According to r2SCAN, Lu3InS6 [R-3] has an E_f of -1.89 eV/atom.

According to PBEsol, a (110)-oriented TaNb2Al surface [P4/mmm] (7.2 Å film) has a surface energy of 2.37 J/m².

According to HSE06, a (010) film of Fe2Zr3Si4 (about 8 Å thick (on the ordered crystal's own axes), with Mn for the outermost Fe) has a near-Fermi-level density of states (DOS, window half-width ≈ 0.2 eV) of 0.344 states/eV per atom, a near-E_F spin polarization of -8.05 % and a max. atomic spin moment m_s of 3.931 μB.

At the HSE06 level, a (010) film of ordered Mg0.2Cd0.2Zn0.6Te (about 9 Å thick (on the ordered crystal's own axes), with Se for the outermost Te) shows an ionization potential of 5.99 eV.

At the HSE06 level, a (100)-oriented Ni4Au2Sn7 surface [C2/m] (6.6 Å film) shows a computed band gap E_g of 0.00 eV.

According to LDA, neutral selenium on the silver site in LiAgGa2Se4 [I-4] (32-atom cell) has a total spin moment per cell of 0.986 μB and a max. atomic spin moment m_s of 0.312 μB.

At the r2SCAN level, a (101) film of Pt3Ga (about 9 Å thick, with Pd for the outermost Pt) shows a near-Fermi-level density of states (DOS, window half-width ≈ 0.2 eV) of 0.644 states/eV per atom.

At the LDA level, a (10-10)-oriented CoCuSn2 surface [P-3m1] (6.9 Å film) shows a work function φ of 4.34 eV.

At the r2SCAN+D3(BJ)-ATM level, a (100)-oriented AgSn surface [I4/m] (15.9 Å film) shows a computed band gap E_g of 0.00 eV.

At the PBEsol level, a (001)-oriented Ni3Ge4 surface [C2/m] (9.3 Å film) shows a near-Fermi-level density of states (DOS, window half-width ≈ 0.2 eV) of 0.531 states/eV per atom.

According to vdW-DF, Si substituting for P (next to 3 P) in P2Se [P21/m] (1 in 16) (remark: doubtful: it includes the strain energy of another functional's geometry) has a ΔE_sub of 0.56 eV.

According to rev-vdW-DF2, a neutral Ba-on-Pd antisite in BaPdP [P-6m2] (24-atom cell, from the pure elements) (remark: doubtful: it includes the strain energy of another functional's geometry) has a formation enthalpy of 1.95 eV.

At the PBEsol level, a substitutional boron impurity at the nitrogen site in Zr2ZnN [P63/mmc] (5.56% B) shows a near-Fermi-level density of states (DOS, window half-width ≈ 0.4 eV) of 0.585 states/eV per atom.

According to r2SCAN, a neutral Co vacancy in V2MoCo [Fm-3m] (32-atom cell) has a near-Fermi-level density of states (DOS, window half-width ≈ 0.4 eV) of 0.832 states/eV per atom, a near-E_F spin polarization of 31.67 %, a total spin moment per cell of 6.191 μB and a max. atomic spin moment m_s of 1.388 μB.

According to HISS, a (110)-oriented Ca2V2O7 surface [C2/m] (11.2 Å film) has a computed E_g^dir of 5.755 eV. Measurements on bulk Ca2V2O7 (P-1) find a band gap of 2.67 eV (powder, UV-visible absorption edge).

At the rev-vdW-DF2 level, a sheet of Sn2PtS6 [C2/m] (1 layer) shows an ionization potential of 6.47 eV.